Simulation summary

HSE06 run on Hf2Ta3Pt (R-3m), cell parameters taken from Hf2V3Pt finished: electronic DOS in a window of about ±0.2 eV centered on the Fermi energy = 0.437 states/eV per atom
HSE06 run on TiMo (Cmme) finished: electronic DOS in a window of about ±0.2 eV centered on the Fermi energy = 0.889 states/eV per atom, average band velocity magnitude at EF = 4.299 10⁵ m/s
r2SCAN run on HfNi5 (Cmmm) finished: electronic DOS in a window of about ±0.2 eV centered on the Fermi energy = 1.002 states/eV per atom
r2SCAN+rVV10 run on PtNi (R-3m) finished: electronic DOS in a window of about ±0.2 eV centered on the Fermi energy = 0.624 states/eV per atom, average band velocity magnitude at EF = 5.464 10⁵ m/s, DOS spin polarization near EF = -43.57 %, largest local magnetic moment (spin contribution) = 0.975 μB; vs measured: Ni0.5Pt0.5 (alloy, Fm-3m): ordered moment = 0.28 μB (for Ni, magnetic diffuse neutron scattering)
AM05+SOC run on Hf2VPt (Fm-3m) finished: electronic DOS in a window of about ±0.2 eV centered on the Fermi energy = 1.014 states/eV per atom, largest local magnetic moment (spin contribution) = 0.969 μB, maximum absolute m_orb over all atomic sites = 0.030 μB
r2SCAN+SOC run on Cu2AgZn (P4mm) finished: electronic DOS in a window of about ±0.2 eV centered on the Fermi energy = 0.282 states/eV per atom, average band velocity magnitude at EF = 10.99 10⁵ m/s
mBEEF run on W2GaSi3 (P4mm) finished: electronic DOS in a window of about ±0.2 eV centered on the Fermi energy = 0.313 states/eV per atom
HSE06 run on Mo4C (I41/amd) finished: electronic DOS in a window of about ±0.2 eV centered on the Fermi energy = 0.551 states/eV per atom
r2SCAN+rVV10 run on Y3Ru2Au (P4/mmm) finished: electronic DOS in a window of about ±0.2 eV centered on the Fermi energy = 0.488 states/eV per atom
HSE06 run on WPd3 (I4/mmm), +2% uniaxial strain parallel to [110] finished: electronic DOS in a window of about ±0.2 eV centered on the Fermi energy = 0.500 states/eV per atom, average band velocity magnitude at EF = 5.185 10⁵ m/s, E_strained − E_unstrained = 4.746 meV per atom, σ (uniaxial, tension positive) = 5.129 GPa
r2SCAN+D3(BJ)-ATM+SOC run on ZnAg (R-3m), on the lattice of AuAg finished: electronic DOS in a window of about ±0.2 eV centered on the Fermi energy = 0.275 states/eV per atom, average band velocity magnitude at EF = 12.67 10⁵ m/s
BEEF-vdW run on Mo2Co (I4/mcm) finished: electronic DOS in a window of about ±0.2 eV centered on the Fermi energy = 1.127 states/eV per atom
vdW-DF3-opt2 run on Ga3AlAsBi3 (Pmm2) finished: electronic DOS in a window of about ±0.2 eV centered on the Fermi energy = 0.066 states/eV per atom
r2SCAN+rVV10+SOC run on Sc4AsSb2Bi (P2/m), -3.6% biaxial strain in the (001) plane, other dimensions held finished: electronic DOS in a window of about ±0.2 eV centered on the Fermi energy = 0.162 states/eV per atom
WC run on VSb2 (I4/mcm), under biaxial strain of -3% in the (110) plane finished: electronic DOS in a window of about ±0.2 eV centered on the Fermi energy = 0.795 states/eV per atom
PBEsol run on Pb3SnO (Pm-3m) finished: electronic DOS in a window of about ±0.2 eV centered on the Fermi energy = 0.259 states/eV per atom, GH = 22.40 GPa, Hill-averaged Young's modulus = 60.02 GPa, C11 = 111.4 GPa, C12 = 37.97 GPa, C44 = 15.90 GPa
HSE06+D3(BJ) run on ZrTe2 (R-3m), pressurized to 4.5 GPa finished: electronic DOS in a window of about ±0.2 eV centered on the Fermi energy = 0.247 states/eV per atom, average band velocity magnitude at EF = 7.428 10⁵ m/s
WC run on MgCu2S2Se (I-4m2) finished: electronic DOS in a window of about ±0.2 eV centered on the Fermi energy = 0.615 states/eV per atom
r2SCAN run on Ta4Ti3 (P6/mmm) finished: electronic DOS in a window of about ±0.2 eV centered on the Fermi energy = 1.571 states/eV per atom
TPSS run on Be5Zn (F-43m) finished: electronic DOS in a window of about ±0.2 eV centered on the Fermi energy = 0.114 states/eV per atom
HSE12 run on NiCo2Sn2 (P-6m2) (remark: not the ground state) finished: electronic DOS in a window of about ±0.2 eV centered on the Fermi energy = 0.240 states/eV per atom, DOS spin polarization near EF = -29.55 %, largest local magnetic moment (spin contribution) = 1.978 μB
r2SCAN run on MoAlB4 (P6/mmm) finished: electronic DOS in a window of about ±0.2 eV centered on the Fermi energy = 0.375 states/eV per atom
HSE06 run on ordered Zr2Ge0.5Si0.5 (I422) finished: electronic DOS in a window of about ±0.2 eV centered on the Fermi energy = 0.398 states/eV per atom
r2SCAN+SOC run on Rh (P6_3/mmc), under biaxial strain of -1% in the (0001) plane finished: electronic DOS in a window of about ±0.2 eV centered on the Fermi energy = 1.395 states/eV per atom, average band velocity magnitude at EF = 4.324 10⁵ m/s, E_strained − E_unstrained = 4.982 meV per atom, average in-plane normal stress (+ tensile, − compressive) = -6.119 GPa
rVV10 run on VSnS3Se (P3m1), cell parameters taken from VPtS3Se finished: electronic DOS in a window of about ±0.2 eV centered on the Fermi energy = 0.304 states/eV per atom, DOS spin polarization near EF = 81.48 %, largest local magnetic moment (spin contribution) = 1.111 μB
mBEEF run on Y2B (R-3m), on the lattice of Y2C finished: electronic DOS in a window of about ±0.2 eV centered on the Fermi energy = 1.631 states/eV per atom, average band velocity magnitude at EF = 1.774 10⁵ m/s
r2SCAN run on rutile-type OsO2 finished: electronic DOS in a window of about ±0.2 eV centered on the Fermi energy = 0.395 states/eV per atom, isotropically averaged Drude plasma energy = 3.430 eV, in-plane Drude plasma frequency = 3.562 eV, Drude plasma frequency for light polarized along c = 3.150 eV, ρ0λ averaged over transport directions = 16.86 10⁻¹⁶ Ω m², basal-plane ρλ = 15.66 10⁻¹⁶ Ω m²
PBEsol run on LaCoNiP2 (I-4m2), +2% biaxial strain in the (001) plane, other dimensions held finished: electronic DOS in a window of about ±0.2 eV centered on the Fermi energy = 0.921 states/eV per atom, DOS spin polarization near EF = -25.68 %, largest local magnetic moment (spin contribution) = 0.652 μB, E_strained − E_unstrained = 11.10 meV per atom, average in-plane normal stress (+ tensile, − compressive) = 5.527 GPa
r2SCAN+SOC run on LaRhNiZn (R3m) finished: electronic DOS in a window of about ±0.2 eV centered on the Fermi energy = 0.607 states/eV per atom, average band velocity magnitude at EF = 4.434 10⁵ m/s
PBEsol run on Zr2PtPdSi2 (P-6m2) finished: electronic DOS in a window of about ±0.2 eV centered on the Fermi energy = 0.762 states/eV per atom, GH = 50.49 GPa, Hill-averaged Young's modulus = 135.9 GPa, C11 = 311.8 GPa, C12 = 143.9 GPa, C13 = 146.1 GPa
r2SCAN run on Nb3Cr (P4/mmm) finished: electronic DOS in a window of about ±0.2 eV centered on the Fermi energy = 1.133 states/eV per atom, average band velocity magnitude at EF = 4.632 10⁵ m/s
HSE06 run on α-WP2, under uniaxial strain of +3% in the [100] direction, other dimensions fixed finished: electronic DOS in a window of about ±0.2 eV centered on the Fermi energy = 0.187 states/eV per atom, E_strained − E_unstrained = 18.19 meV per atom, σ (uniaxial, tension positive) = 12.87 GPa